{"formula": "Ag3TlZrS4", "sg": "P-43m", "case": "-0.5% biaxial strain in the (001) plane", "xc": "DFT (PBEsol)", "V/N [Å³ per atom]": 26}
{"formula": "Ti₆Co₅Pd", "sg": "Immm, #71", "xc": "DFT (PBEsol)", "magnetic moment per atom [μB per atom]": 0.3}
{"formula": "orthorhombic CV₂", "xc": "DFT (PBEsol)", "electronic density of states near the Fermi level (within about 0.4 eV) [states/eV per atom]": 0.671}
{"formula": "MoInF₆", "sg": "Fm-3m, #225", "xc": "MACE-MPA-0 (machine-learned potential)", "V/N [Å³ per atom]": 18}
{"formula": "CoRu7", "sg": "Fm-3m", "xc": "SevenNet-0 (machine-learned potential)", "E_form [eV atom⁻¹]": 0.1}
{"formula": "Fe₁₀CoPt", "sg": "P-1, #2", "xc": "HSE06 hybrid DFT", "E_form [eV atom⁻¹]": -0.2}
{"formula": "Ca₄H₆BrCl", "sg": "C2/m, #12", "case": "uniaxially strained by +3% along [010], zero transverse strain", "xc": "r2SCAN meta-GGA", "hole eff. mass (directional harmonic avg.) [mₑ]": 0.279, "energy relative to the unstrained structure [meV per atom]": 3.114, "longitudinal stress in uniaxial tension (+) or compression (−) [GPa]": 2.443}
{"formula": "Fe₆Cu₃PdRu₂", "sg": "P4/mmm, #123", "xc": "r2SCAN meta-GGA", "computed E_gap [eV]": 0.0}
{"formula": "CrPt₂Sn", "sg": "Fm-3m, #225", "xc": "DFT (PBEsol)", "remark": "not the ground state; without LO-TO splitting", "highest phonon wavenumber at q = 0 (without LO–TO splitting) [cm-1]": 192}
{"formula": "Mg₇CuO₈", "sg": "R-3m, #166", "case": "P = 5 GPa", "xc": "r2SCAN meta-GGA", "magnetic moment per atom [μB per atom]": 0.1}
{"formula": "LuC₂", "sg": "C2/m, #12", "xc": "SG4", "V/N [Å³ per atom]": 12}
{"formula": "LiNbCoAl", "sg": "F-43m, #216", "xc": "PET-OMat-S (machine-learned potential)", "longitudinal wave speed cL in a polycrystal [km s⁻¹]": 6.669, "transverse wave speed cT in a polycrystalline solid [km s⁻¹]": 3.902, "Debye characteristic temperature from elastic data [K]": 543.9}
{"formula": "C₄H₉N₅", "sg": "C2/c, #15", "xc": "HSE06+D3", "a-axis length [angstrom]": 16.04, "b lattice parameter [angstrom]": 6.094, "c-axis length [angstrom]": 12.68, "density [g/cm³]": 1.375, "mean nearest-neighbor separation [angstrom]": 1.150, "lattice parameter β (conventional cell) [°]": 97.21}
{"formula": "Mo3Rh4Ir", "sg": "Cmm2", "xc": "DFT (PBEsol)", "E_form [eV atom⁻¹]": -0.1}
{"formula": "TaPd", "sg": "P4/nmm, #129", "xc": "HSE06 hybrid DFT", "electronic density of states near the Fermi level (within about 0.2 eV) [states/eV per atom]": 0.354, "⟨vF⟩ [10⁵ m/s]": 6.715}
{"formula": "Y₂InGa₂N₅", "sg": "I4mm, #107", "xc": "DFT (PBEsol)", "remark": "doubtful", "hole eff. mass (directional harmonic avg.) [mₑ]": 0.837}
{"formula": "SrCaIrAuIn₄", "sg": "P1, #1", "case": "(001)-plane biaxial strain: +1%", "xc": "PET-MAD-S 1.6 (machine-learned potential)", "V/N [Å³ per atom]": 24}
{"formula": "Cu₂AuTe₆", "sg": "P-31m, #162", "xc": "OFR2", "electronic density of states near the Fermi level (within about 0.2 eV) [states/eV per atom]": 0.498}
{"formula": "W₃VS₈", "sg": "P-6m2, #187", "xc": "rSCAN", "remark": "doubtful: it includes the strain energy of another functional's geometry", "E_form [eV atom⁻¹]": -1.0}
{"formula": "Rh₄IrPtAl₆", "sg": "P4/mmm, #123", "xc": "r2SCAN meta-GGA", "remark": "doubtful: it includes the strain energy of another functional's geometry", "E_form [eV atom⁻¹]": -1.1}
{"formula": "Y2Sc3GaN6", "sg": "Pm", "xc": "PET-OMAD-S (machine-learned potential)", "lowest zone-center optical phonon frequency (negative if imaginary) [cm-1]": 47.58}
{"formula": "Cd₄GeSiO₈", "sg": "P2/m, #10", "xc": "SOGGA11", "remark": "doubtful: it includes the strain energy of another functional's geometry", "E_form [eV atom⁻¹]": -1.1}
{"formula": "Zr4FeCu3", "sg": "Pmmm", "xc": "r2SCAN meta-GGA", "electronic density of states near the Fermi level (within about 0.2 eV) [states/eV per atom]": 0.750, "spin polarisation near the Fermi level [%]": 6.36, "maximum atom-resolved spin moment [μB]": 1.619}
{"formula": "VCrPt₆", "sg": "P4/mmm, #123", "xc": "DFT (PBEsol)", "electronic density of states near the Fermi level (within about 0.2 eV) [states/eV per atom]": 1.011, "spin polarisation near the Fermi level [%]": 58.77, "maximum atom-resolved spin moment [μB]": 2.924, "magnetocrystalline anisotropy energy per unit volume (positive values favor an easy axis) [MJ/m³]": -0.317, "orbital moment m_orb of the most strongly magnetic element [μB]": 0.100}
{"formula": "Fe₃As", "sg": "Pm-3m, #221", "xc": "DFT-LDA", "magnetic moment per atom [μB per atom]": 1.8}
{"formula": "V₂GaS₄", "sg": "Fd-3m, #227", "xc": "MACE-MPA-0 (machine-learned potential)", "remark": "not the ground state", "E_form [eV atom⁻¹]": -0.8}
{"formula": "ZnHg₃Te₄", "sg": "Amm2, #38", "xc": "Stillinger-Weber (force field)", "V/N [Å³ per atom]": 32}
{"formula": "MgPSe₃", "sg": "R-3, #148", "xc": "TM", "hole eff. mass (directional harmonic avg.) [mₑ]": 0.862}
{"formula": "CrFeIr₂", "sg": "Pmmm, #47", "xc": "PBEsol+SOC", "remark": "doubtful", "magnetic moment per atom [μB per atom]": 0.4}
{"formula": "C₁₄H₁₄Cl₂N₂OZn", "sg": "P-1, #2", "xc": "LDA+U", "remark": "doubtful", "hole eff. mass (directional harmonic avg.) [mₑ]": 1.900}
{"formula": "Ti₃Ga₂", "sg": "P4/mbm, #127", "xc": "HSE03", "elastic stiffness c33 [GPa]": 150.6, "elastic stiffness c44 [GPa]": 124.9, "Poisson's ratio from the Hill-averaged bulk and shear moduli": 0.256, "longitudinal wave speed cL in a polycrystal [km s⁻¹]": 6.364, "transverse wave speed cT in a polycrystalline solid [km s⁻¹]": 3.647, "Debye characteristic temperature from elastic data [K]": 476.5}
{"formula": "InBr", "sg": "Pm-3m", "xc": "r2SCAN meta-GGA", "computed direct band gap [eV]": 1.325, "experimental value": "InBr (Cmcm): smallest direct gap 2.33 eV (2 K, polarised reflection)"}